DD-RSH-CAM run on tetragonal Sr2TaNbN2O4 [P4cc, No. 103], external pressure of 5 GPa finished: calculated band-gap energy = 3.21 eV
PBEsol run on cubic FeCo3 [Pm-3m, No. 221] (remark: doubtful) finished: volume = 10.6 Å³/atom
PBEsol run on tetragonal Sr2HgGe [P4/mmm, No. 123], P4/mmm ordering, 33% unlike pairs (remark: doubtful) finished: relative energy E_rel (reference: Fm-3m ordering) = 62.02 meV per atom
PBEsol run on tetragonal VNi2Ga [P4/mmm, No. 123] finished: volume = 11.7 Å³/atom; vs observed: VNi2Ga (Fm-3m): volume 12.23 Å³/atom (diffraction)